First-principles data

Compound, Space group, System, Method, Remark, Result, measured
tetragonal AlCu5Co(100) surface, I4mm, slab thickness = 3.9 Å, HSE06, -, magnetization M 0.30 μB per atom, -
BiCdBaF, -, "slab model of the (100) surface, thickness ≈ 9 Å, indices referred to the ordered cell, P substituted for the outermost Bi", AM05, -, IP 2.10 eV, -
rhombohedral copper aluminum diselenide(11-20) surface, R3m, slab thickness = 11.9 Å, HSE06, -, calculated electronic band gap 1.42 eV, bulk CuAlSe2 (I-42d): band gap 2.67 eV (295 K)
orthorhombic Pt2B(010) surface, Pnnm, slab thickness = 8.4 Å, r2SCAN, -, mean NN distance 2.118 angstrom; distance between the top and bottom atomic planes of the slab 7.217 angstrom; minimum atomic pair distance r_min 2.079 angstrom, -
tetragonal ScSrP(100) surface, P4/nmm, slab thickness = 4.2 Å, PET-OMAD-S (machine-learned potential), -, specific surface energy 0.63 J m⁻², -
MgCrFe2B4, Pmmm, "C substituting for B (3-fold site), 1 in 16", r2SCAN+rVV10, "doubtful: the run may have ended in a false, metastable or unconverged electronic or spin state", substitution energy E_sub 2.35 eV, -
Zr5Fe4Rh, P4/mmm, -, r2SCAN, -, average DOS within approximately ±0.2 eV of the Fermi level 0.591 states/eV per atom; spin polarization around the Fermi energy 19.69 %; largest local spin magnetic moment μ_spin 1.322 μ_B, -
In5Ag12Au2, -, "slab model of the (100) surface, thickness ≈ 13 Å, indices referred to the ordered cell, Al substituted for the outermost In", HSE06, -, calculated electronic band gap 0.00 eV, -
rhombohedral HgCaBr2(11-20) surface, R-3m, slab thickness = 18.7 Å, PBEsol, "doubtful: the cells may differ in a second way, such as a distortion that only some of them made, so their differences needn't come from the stated change", specific surface energy 0.21 J m⁻², -
rhombohedral Ni2RhBa2(10-10) surface, R-3m, slab thickness = 3.7 Å, PBEsol, doubtful: a label or description may not fit the structure that was computed, work function Φ 2.14 eV, -
tetragonal BiYSb4O8BrCl, I4mm, -, SevenNet-0 (machine-learned potential), -, formation energy per atom -1.67 eV per atom, -
Ag5Ga4, I4/mmm, "(110) surface, 7.0 Å film", r2SCAN, -, specific surface energy 0.51 J m⁻², -
Ni4SrP2, -, "slab model of the (001) surface, thickness ≈ 9 Å, indices referred to the ordered cell, Ba substituted for the outermost Sr", HSE06, -, calculated electronic band gap 0.00 eV, -
Pd4AuCu, P4/mmm, -, PET-OMat-S (machine-learned potential), -, single-crystal elastic constant C44 67.15 GPa; VRH Poisson's ratio 0.388; polycrystalline longitudinal sound velocity 4.038 km/s; transverse acoustic velocity vT in polycrystalline form 1.726 km/s; elastic Debye temperature θD 234.7 K, -
Pb3TiSn2O9, P3m1, -, HSEsol, -, calculated maximum gap around the Fermi energy 3.787 eV; calculated ε(lowest unoccupied) − ε(highest occupied) 3.787 eV, -
trigonal Ru2HfSr3O9, P-3m1, -, r2SCAN, -, D_calc 6.868 g/cm³; mean NN distance 2.141 angstrom; cell length a 5.639 angstrom; lattice parameter c 6.915 angstrom; average distance from Ru to its 6 nearest neighbors 1.974 angstrom, -
Sc5HfCu4, P4/mmm, "Nb substituting for Hf, 1 in 4", PBEsol, -, substitution energy E_sub 0.29 eV, -
VSn2, -, "(0001) film, about 7 Å thick, with Pb for the outermost Sn", LDA, -, largest local spin magnetic moment μ_spin 2.033 μ_B, -
monoclinic CdPb2SeTe2, C2/m, -, PBEsol, -, calculated electronic band gap 0.00 eV, -
tetragonal Rh5Sc2P2, P4/mmm, -, r2SCAN, -, cell length a 3.993 angstrom; lattice parameter c 8.392 angstrom, -
Sc4Pd2AgIn, R-3m, "(10-10) surface, 4.1 Å film", SevenNet-l3i5 (machine-learned potential), -, specific surface energy 0.92 J m⁻², -
1T-tin diselenide, P-3m1, "substitutional lead impurity at the tin site, sublattice concentration 1/9", LDA, -, calculated ε(lowest unoccupied) − ε(highest occupied) 0.000 eV, -
cubic PtSbTe(001) surface, P2_13, slab thickness = 9.8 Å, r2SCAN, -, calculated electronic band gap 0.00 eV, -
orthorhombic Au2Na4AsSb, Amm2, "neutral antimony-site vacancy, 32 atoms per supercell", HSE06, -, calculated maximum gap around the Fermi energy 0.754 eV; calculated ε(lowest unoccupied) − ε(highest occupied) 0.000 eV, -